Computed values

| Formula | Space group | Case | Theory | Computed minimum direct energy gap [eV] | observed |
|---|---|---|---|---|---|
| MgSnF6 | R-3 | - | r²SCAN | 6.320 | - |
| Na2HfCl2Br4 | No. 12 | - | DD-r2SCANH | 6.155 | - |
| NaAg3TiS4 | No. 215 | - | evGW0@PBEsol | 2.840 | - |
| Rb2H2Te | No. 15 | - | PBEsol | 3.188 | - |
| RbAgC2 | No. 123 | on the lattice of KAgC2 | DD-r2SCANH | 4.694 | - |
| SrCl2 | No. 136 | - | B3PW91 | 7.050 | SrCl2 (Fm-3m): band gap 7.5 eV (Cl K and L2) |
| BeAg2SnSe4 | I-4 | - | RS-DDH | 1.315 | - |
| GaAl2As3 | No. 156 | on the lattice of InAl2As3 | SCAN0 | 2.200 | - |
| AgGaSe2 | No. 115 | +2.4% uniaxial strain along [110], other dimensions held | HSE06 | 0.835 | unstrained AgGaSe2 (I-42d): band gap 1.8 eV |
| Lu3InC2F4 | No. 8 | - | optB88-vdW | 1.320 | - |
| YAgSeS | No. 156 | +0.5% biaxial strain in the (0001) plane | PBEsol | 1.533 | - |
| NaCa2AsO | P4/mmm | - | HSE06 | 1.697 | - |
| HgMoO4 | No. 15 | +1.6% uniaxial strain along [100] | LDA | 2.311 | - |
| CsNaSe | No. 129 | on the lattice of RbNaSe | PBEsol+D3(BJ) | 2.436 | - |
| Cd3Zn3SeTe5 | No. 156 | at 1.5 GPa | GLLB-SC | 0.821 | - |
| Mg2CdZn2S5 | I-4m2 | +3% biaxial strain in the (001) plane, other dimensions held | HSE06 | 3.145 | - |
| InScB2N4 | No. 121 | on the lattice of InGaB2N4 | DD-RSH-CAM | 3.889 | - |
| CuAu-type InGaP2 | - | +0.5% uniaxial strain along [001] | DD-r2SCANH | 1.790 | unstrained InGaP2 (alloy, F-43m): band gap 1.9 eV (295 K) |
| Mg3Se2Te | No. 44 | - | r2SCAN0 | 4.006 | - |
| GeS2 | No. 43 | -0.8% uniaxial strain along [010] | r2SCAN-L | 2.702 | - |
| K2NaP | F-43m | - | r²SCAN | 1.547 | - |
| pyrochlore-type Sc2Si2O7 | - | - | LMBJ | 5.143 | - |
| CdInPSe | No. 160 | - | GW (G0W0@r2SCAN) | 1.327 | - |
| wurtzite CdSe | - | - | HSE06 | 1.536 | band gap 1.7 eV (300 K) |